{"compound": "lithium formate monohydrate (LiCH3O3)", "system": "-1.5% biaxial strain in the (001) plane, other dimensions held", "method": "PBE+D3(BJ)", "remark": "doubtful", "electron effective mass m* [m₀]": 2.89}
{"compound": "wurtzite AsGa", "method": "PBE+D3(BJ)", "lowest optical-branch frequency at the BZ center (negative for an imaginary mode) [cm-1]": 52.08}
{"compound": "wurtzite ZnO", "space_group": "P63mc", "experiment": "band gap 3.2 eV (300 K)", "method": "GGA-PBEsol", "theoretical band gap E_g [eV]": 0.68}
{"compound": "MnO3Ti-I", "system": "+2% uniaxial strain along [0001]", "method": "rigid-ion Morse (force field)", "E_strain [meV atom⁻¹]": 2.786, "applied uniaxial stress (σ > 0 for tension) [GPa]": 3.994}
{"compound": "WMoSe4", "space_group": "P-6m2", "experiment": "WMoSe4 (alloy, P63/mmc): smallest direct gap 1.56 eV (optical absorption at room temperature)", "method": "vdW-DF-C09", "theoretical smallest direct gap [eV]": 1.329}
{"compound": "orthorhombic S2SeTeZn4", "space_group": "Pmm2, orthorhombic", "system": "-1% biaxial strain in the (010) plane", "method": "MACE-MPA-0 (machine-learned potential)", "cell volume per atom [Å³ per atom]": 23.0}
{"compound": "orthorhombic ordered Mo0.75W0.25Se2", "space_group": "Pmm2, orthorhombic", "system": "-0.75% biaxial strain in the (010) plane", "method": "LDA", "theoretical band gap E_g [eV]": 0.72}
{"compound": "cubic Fe7W", "space_group": "Im-3m, cubic", "method": "EAM (force field)", "lowest optical-branch frequency at the BZ center (negative for an imaginary mode) [cm-1]": 119.4}
{"compound": "monoclinic GeHfN4Si", "space_group": "Cm, monoclinic", "system": "+1.2% biaxial strain in the (001) plane", "method": "PET-OMAD-S+D3(BJ) (machine-learned potential)", "cell volume per atom [Å³ per atom]": 10.6}
{"compound": "tetragonal CdS2Sn", "space_group": "P4mm, tetragonal", "method": "rev-vdW-DF2", "lattice constant a [Å]": 5.024, "lattice parameter c [Å]": 3.842, "density [g/cm³]": 5.054, "avg. NN distance r_NN [Å]": 2.643}
{"compound": "β-INZr", "system": "-1.5% biaxial strain in the (0001) plane", "experiment": "unstrained INZr (FeOCl type, Pmmn): density 5.31 g/cm³ (X-ray density, X-ray powder diffraction); unstrained INZr (R-3m): a = 3.718, c = 31.381 Å (single crystal, single-crystal X-ray diffraction)", "method": "PBE+D3(BJ)", "lattice constant a [Å]": 3.651, "lattice parameter c [Å]": 31.46, "density [g/cm³]": 6.367, "avg. NN distance r_NN [Å]": 2.452, "d_min(N–first shell) [Å]": 2.148, "longest N–neighbour distance in the first coordination sphere [Å]": 2.176}
{"compound": "hexagonal AlC2GeTa4", "space_group": "P-6m2, hexagonal", "method": "PET-OMat-S (machine-learned potential)", "B_0 [GPa]": 195}
{"compound": "orthorhombic AgTa", "space_group": "Cmmm, orthorhombic", "system": "on the lattice of WAg", "method": "TPSS", "theoretical band gap E_g [eV]": 0.00}
{"compound": "hexagonal B2Ni13Y3", "space_group": "P6/mmm, hexagonal", "system": "at 3 GPa", "method": "PET-OMat-S (machine-learned potential)", "cell volume per atom [Å³ per atom]": 12.5}
{"compound": "tetragonal Mg2O4S2SnZr", "space_group": "I4/m, tetragonal", "method": "HSE06@PBE", "theoretical smallest direct gap [eV]": 3.479}
{"compound": "Br6CrFe", "system": "two-dimensional structure, +1.6% biaxial strain in its plane", "method": "GGA-PBEsol", "remark": "not the ground state", "avg. NN distance r_NN [Å]": 2.491, "height difference Δz between the highest and lowest atoms [Å]": 2.859, "d_min(Fe–first shell) [Å]": 2.533, "longest Fe–neighbour distance in the first coordination sphere [Å]": 2.533}
{"compound": "WMoS2Se2", "space_group": "P-6m2", "system": "-3% biaxial strain in the (0001) plane", "method": "GFN1-xTB (tight binding)", "E_strain [meV atom⁻¹]": 21.13, "avg. in-plane stress (+ = tension) [GPa]": -6.518}
{"compound": "trigonal C5GePb6", "space_group": "P31m, trigonal", "method": "r2SCAN+D3(BJ)", "density of states within about 0.4 eV of the Fermi energy [states/eV per atom]": 0.057}
{"compound": "monoclinic GeO8SiSn2", "space_group": "Pm, monoclinic", "system": "+0.5% biaxial strain in the (001) plane", "method": "GW (G0W0 from PBE)", "theoretical smallest direct gap [eV]": 2.735}
{"compound": "TaNb3As2Bi2", "space_group": "Pmm2", "method": "SevenNet-l3i5 (machine-learned potential)", "remark": "doubtful: it relaxed to a cell whose proportions differ from the given one's by over 8%", "cell volume per atom [Å³ per atom]": 20.6}
{"compound": "trigonal Au3Bi2PtSn2", "space_group": "P3m1, trigonal", "system": "at 0.5 GPa", "method": "SevenNet-l3i5 (machine-learned potential)", "cell volume per atom [Å³ per atom]": 24.3}
{"compound": "CaZn2As2", "space_group": "P-3m1", "experiment": "density 5.06 g/cm³ (CaAl2Si2 type, X-ray density, X-ray diffraction), a = 4.162, c = 7.01 Å (diffraction)", "method": "GGA-PBEsol", "density [g/cm³]": 5.220, "avg. NN distance r_NN [Å]": 2.598, "lattice constant a [Å]": 4.126, "lattice parameter c [Å]": 6.921, "mean As-site bond distance (CN = 4) [Å]": 2.524}
{"compound": "PbSb2O6-type CaSb2O6", "space_group": "P-31m", "method": "GLLB-SC", "electron effective mass m* [m₀]": 0.50}
{"compound": "HfSn2Te8Zr", "system": "two-dimensional structure", "method": "HSEsol", "theoretical band gap E_g [eV]": 0.00}
{"compound": "tetragonal Al7Si", "space_group": "P4/mmm, tetragonal", "method": "GGA-PBEsol", "density of states within about 0.2 eV of the Fermi energy [states/eV per atom]": 0.376}
{"compound": "orthorhombic ordered InAs0.75Sb0.25", "space_group": "Amm2, orthorhombic", "system": "-4.5% biaxial strain in the (001) plane", "method": "GGA-PBEsol", "longest As–neighbour distance in the first coordination sphere [Å]": 2.649, "strain along the (001) plane normal [%]": 4.855}
{"compound": "tetragonal AlN2Y", "space_group": "P4/mmm, tetragonal", "system": "on the lattice of YScN2", "method": "GGA-PBEsol", "B_0 [GPa]": 133}
{"compound": "CeCu2SiGe", "space_group": "I4mm", "system": "+1.6% biaxial strain in the (100) plane", "method": "PET-OMat-S (machine-learned potential)", "E_strain [meV atom⁻¹]": 5.470, "avg. in-plane stress (+ = tension) [GPa]": 3.130}
{"compound": "cubic Al3N4Y", "space_group": "Pm-3m, cubic", "method": "r²SCAN", "cell volume per atom [Å³ per atom]": 10.4}
{"compound": "SSeZr", "system": "two-dimensional structure, on the lattice of PtSSe", "method": "HSE06", "theoretical band gap E_g [eV]": 1.15}
{"compound": "wurtzite BP", "experiment": "BP (F-43m): shear modulus 136 GPa, Young's modulus 362 GPa (polycrystal, nanoindentation)", "method": "GGA-PBE", "polycrystalline shear modulus in the Voigt-Reuss-Hill approximation [GPa]": 164.2, "VRH Young's modulus [GPa]": 367.9, "C11 [GPa]": 403.6, "C12 [GPa]": 55.09, "C13 [GPa]": 21.04}
{"compound": "monoclinic NiPtSi4Ti2", "space_group": "Pm, monoclinic", "method": "PET-OMat-S (machine-learned potential)", "B_0 [GPa]": 136}